Computed values

At the r²SCANh level, wurtzite magnesium telluride [P63mc] shows a calculated direct gap E_g^dir of 3.65 eV. When MgTe (P63mc) is measured, the band gap is 3.49 eV (β, wurtzite, direct).
According to TASK, hexaindium heptasulfide [P21/m] (single point on the r2SCAN geometry) has a calculated bandgap energy of 0.92 eV. In experiments on it, the band gap is 0.93 eV (optical band-edge spectroscopy).
At the BLYP level, calcium gallate [Pna21] shows an ion-clamped dielectric constant of 3.47.
According to optB86b-vdW, cesium hexafluorohafnate [P-3m1] has a lattice parameter along the a axis of 6.365 Å and a unit-cell parameter c of 4.967 Å. In experiments on it, a = 6.39, c = 5 Å (diffraction).
At the B3LYP level, Li2Pd3B [P4332] shows a Debye temperature θ_D of 265 K. Experiment gives it a Debye temperature of 228 K (calorimetric, specific heat).
According to r2SCAN meta-GGA, YSAG (yttrium scandium aluminum garnet) has an E_coh of 6.97 eV atom⁻¹.
At the r2SCAN meta-GGA level, rutile zinc fluoride [P42/mnm] shows a lattice parameter along the a axis of 4.704 Å and a unit-cell parameter c of 3.126 Å. In the lab, ZnF2 (P42/mnm) shows a = 4.703, c = 3.134 Å (rutile).
According to revPBE, zinc-blende boron phosphide [F-43m] has an ion-clamped dielectric constant of 9.15. In the lab, it shows an electronic permittivity of 8.6 (zincblende).
At the optB88-vdW level, marokite (Mn2CaO4) (remark: in its own antiferromagnetic order) shows a net magnetic moment μ of 0.00 μB per atom.
At the r²SCAN+D3 level, praseodymium arsenide [Fm-3m] shows a cell volume per atom of 27.9 Å³/atom. When it is measured, the volume is 26.96 Å³/atom (diffraction).
According to PBE0, C15 Zn2Hf has a net magnetic moment μ of 0.32 μB per atom.
According to HSE06+D3, the sodium indium selenide NaInSe2 [R-3m] has a calculated direct gap E_g^dir of 2.19 eV.
According to MS2, Mn2Sc Laves phase has a net magnetic moment μ of 0.06 μB per atom.
At the GGA-PBE level, sodium bromate [P213] shows an isotropic shear modulus of 15.0 GPa, an effective isotropic Young modulus Y of 37.3 GPa, an aggregate Poisson's ratio of 0.246, an elastic stiffness constant C11 of 46.0 GPa, an elastic stiffness constant C12 of 13.8 GPa and an elastic stiffness constant C13 of 13.8 GPa. When NaBrO3 (P213) is measured, the shear modulus is 16.69 GPa (cubic, single crystal, 300 K, Hill average of single-crystal constants, adiabatic, ultrasonic pulse), the Poisson's ratio is 0.263 (cubic, single crystal, 300 K, Hill average of single-crystal constants, adiabatic, ultrasonic pulse), the C11 is 54.5 GPa (cubic, single crystal, 298 K) and the C12 is 17.1 GPa (at 298 K, by ultrasonic pulse superposition).
According to PBE0, B1 sodium chloride (single point on the r2SCAN geometry) has a calculated bandgap energy of 7.28 eV. Experimentally, it has a band gap of 8.5 eV.
According to G0W0 from r²SCAN, plus r²SCAN's shift by spin-orbit coupling, potassium tantalate [Pm-3m] (single point on the r2SCAN geometry) has a calculated direct gap E_g^dir of 4.40 eV. In experiments on it, the smallest direct gap is 4.35 eV (single crystal, spectroscopic ellipsometry).
At the BEEF-vdW level, polydymite (trinickel tetrasulfide) shows a cell volume per atom of 15.5 Å³/atom. Experimentally, it has a volume of 16.05 Å³/atom (diffraction).
At the revPBE level, CsCl-type ZnTm shows an elastic stiffness constant C33 of 91.7 GPa, an elastic stiffness constant C44 of 46.3 GPa and an elastic stiffness constant C66 of 46.3 GPa. In experiments on it, the C44 is 52.2 GPa (300 K).
According to rev-vdW-DF2, Pd2ZrGa intermetallic [Fm-3m] has a ΔE_f of -0.73 eV atom⁻¹.
At the optB88-vdW level, Heusler AlZrNi2 shows a lattice parameter along the a axis of 6.119 Å. When it is measured, a = 6.12 Å.
According to GGA-PBE, tetragonal sodium thioantimonate has a cell volume per atom of 24.1 Å³/atom. Experiment gives Na3SbS4 (P-421c) a volume of 23.39 Å³/atom (diffraction).
According to vdW-DF-cx, Ta4AlC3 [P63/mmc] has an elastic stiffness constant C33 of 388 GPa, an elastic stiffness constant C44 of 181 GPa and an elastic stiffness constant C66 of 152 GPa.
According to QSGW with the vertex, K3B6O10Br [R3m] (single point on the r2SCAN geometry) has a calculated direct gap E_g^dir of 9.27 eV.
According to vdW-DF3-opt2, cubic Laves phase Ir2Nd has a lattice parameter along the a axis of 7.640 Å. Experimentally, it has a = 7.605 Å (C15 Cu2Mg type).